DFT results

r2SCANh gives BaAu2S2 (space group I41/amd) an enthalpy of formation of -1.1 eV/atom.

r²SCAN predicts that GaNb₅Sb₂ (space group I4/mcm) has a ρ_calc of 8.84 g/cm3, an energy relative to the most stable decomposition products of 9 meV atom⁻¹, a cohesive energy of 5.40 eV/atom and an electronic density of states at the Fermi level N(EF) of 0.45 per eV per atom.

r²SCAN predicts that the Al₃FeMn₂ (103) surface (space group P4/mmm) has a work function Φ of 4.6 eV.

r2SCAN+rVV10 predicts that wadsleyite (Mg₂SiO₄) (space group Imma) has a B0 of 176 GPa. In the lab, it shows a bulk modulus of 174 GPa (Brillouin scattering).

HSE predicts that Al₁₅Ga₃₂AsO₇₂ (space group P3) has a computed band gap with SOC of 3.29 eV.

GGA-PBEsol gives CuHg2GaSe4 (space group I-42m) a G-modulus of 20 GPa and a modulus of elasticity of 54 GPa.

r²SCAN predicts that the Tl₃KSe₂ (201) surface (space group C2/m) has a specific surface energy of 0.1 J/m2.

r²SCAN gives Rh₄Fe₃Si (space group R-3m) a G-modulus of 35 GPa and a modulus of elasticity of 100 GPa.

r²SCAN gives the orthorhombic NiLuO₃ (111) surface a H adsorption energy (r2SCAN) of -2.40 eV, a CH₃ adsorption energy (r2SCAN) of -1.15 eV and a r2SCAN adsorption energy of H relative to that of CH₃ of -1.25 eV.

HSE predicts that CdCu₂SiTe₂Se₂ (space group Fmm2) has a computed direct gap Eg^dir of 1.18 eV and a computed band gap with SOC of 1.05 eV.

r2SCAN+rVV10 predicts that ordered Hg₀.₆Cd₀.₄ (space group Fdd2) has a cell volume per atom of 24 A^3/atom.

LDA predicts that VPb₃₁Se₃₂ (space group Pm-3m) has an enthalpy of formation of -0.5 eV/atom.

the study of doping limits (r2SCAN+rVV10, against HSE06's band edges) predicts that SnInAgS₄ (space group Imma) has a Fermi-level limit for hole doping, measured upward from the top of the valence band of 0.69 eV and a CBM energy minus n-type Fermi-level pinning energy of -0.28 eV.

r²SCAN gives a neutral Pt vacancy in Pt2Si2Sb (space group P63/mmc) a change in net magnetic moment per vacancy of 0.00 μ_B.

r²SCAN gives the beryllium interstitial (Beᵢ) in W₇Ta (space group Im-3m) an E_bind (single Be interstitial) of -4.02 eV, a volume change on inserting one Be atom of 11.8 Å³ and a Δμ_tot of the cell upon incorporation of a single Be atom of 0.00 μ_B.

r²SCAN gives Zr27VTe26 (space group P-6m2) a B0 of 98 GPa.

r2SCAN+rVV10 predicts that Pb4(CO3)I6·H2O (space group P21/m) has a magnetic moment per atom of 0.0 μB/atom.

r2SCAN+rVV10 gives ordered GaTe₀.₂₅Se₀.₇₅ (space group P6₃mc) an E_form of the lowest-energy stoichiometric antisite pair of 2.46 eV.

r2SCAN+rVV10 gives Bi₂InSr (space group P4/nmm) a ρ_calc of 8.12 g/cm3, an energy relative to the most stable decomposition products of 86 meV atom⁻¹, a cohesive energy of 2.91 eV/atom and an electronic density of states at the Fermi level N(EF) of 0.39 per eV per atom.

r²SCAN predicts that AlAgS₂ (space group P3m1) has a hydrogenic acceptor ionization energy EA of 38.4 meV, an acceptor Bohr radius of 8.6 Å, a hydrogenic donor binding energy of 7.2 meV, a donor Bohr radius of 42.9 Å and a static permittivity εs in the screened Coulomb potential of a point charge of 23.2.

HSE predicts that La4PtSi5O18 (space group P1) has a computed electronic band gap of 2.6 eV.

r2SCAN+rVV10 predicts that HgPb₂O₂I₂ (space group C2/m) has a ρ_calc of 8.34 g/cm3, an energy relative to the most stable decomposition products of -35 meV atom⁻¹ and a cohesive energy of 3.13 eV/atom.

GGA-PBEsol gives NiFeSi (space group Pnma) an enthalpy of formation of -0.5 eV/atom.

r²SCAN gives Sn₁₈Hf₃₆SbP₁₇ (space group P-3m1) an enthalpy of formation of -0.9 eV/atom.